{"formula": "Sr3Al2O6", "sg": "R-3m, No. 166", "xc": "r2SCAN+rVV10", "cell volume per atom [Å³/atom]": 15}
{"formula": "brannerite-type ThTi2O6", "xc": "DFT-r2SCAN", "cell volume per atom [Å³/atom]": 13, "observed": "volume 12.86 Å³/atom (diffraction)"}
{"formula": "Cu5Au4Al", "sg": "P4/m", "xc": "DFT-r2SCAN", "cell volume per atom [Å³/atom]": 14}
{"formula": "orthorhombic GdTiO3", "xc": "r2SCAN+U", "cell volume per atom [Å³/atom]": 12}
{"formula": "CaPdSi", "sg": "P21/c, No. 14", "xc": "DFT-r2SCAN", "cell volume per atom [Å³/atom]": 20}
{"formula": "Ca16AlGe15O48", "sg": "P-1, No. 2", "xc": "r2SCANh", "cell volume per atom [Å³/atom]": 10}
{"formula": "AgInSnS4", "sg": "Imma, No. 74", "xc": "r2SCAN+rVV10", "cell volume per atom [Å³/atom]": 22}
{"formula": "LaPd2In2", "sg": "P21/m, No. 11", "xc": "MS2", "cell volume per atom [Å³/atom]": 21}
{"formula": "CaGeI4", "sg": "C2/m, No. 12", "xc": "HSE06+D3", "cell volume per atom [Å³/atom]": 36}
{"formula": "La24Al7SbO48", "sg": "Cm, No. 8", "xc": "DFT-HSE06", "cell volume per atom [Å³/atom]": 16}
{"formula": "DyNi2P2", "sg": "I4/mmm, No. 139", "xc": "DFT-r2SCAN", "cell volume per atom [Å³/atom]": 14}
{"formula": "CaBi2Te4", "sg": "R-3m, No. 166", "xc": "HSE06+D3", "cell volume per atom [Å³/atom]": 32}
{"formula": "GdInO3", "sg": "P63/mmc, No. 194", "xc": "DFT-r2SCAN", "cell volume per atom [Å³/atom]": 15, "observed": "GdInO3 (P63cm): volume 14.27 Å³/atom (273 K, diffraction)"}
{"formula": "Th3MgBi5", "sg": "P63/mcm, No. 193", "xc": "r2SCAN+rVV10", "cell volume per atom [Å³/atom]": 29}
{"formula": "Ba2CoO4", "sg": "P21/c", "xc": "DFT-r2SCAN", "cell volume per atom [Å³/atom]": 17, "observed": "volume 16.64 Å³/atom (293 K, diffraction)"}
{"formula": "Y3Pd", "sg": "Pnma", "xc": "r2SCAN+rVV10", "cell volume per atom [Å³/atom]": 28}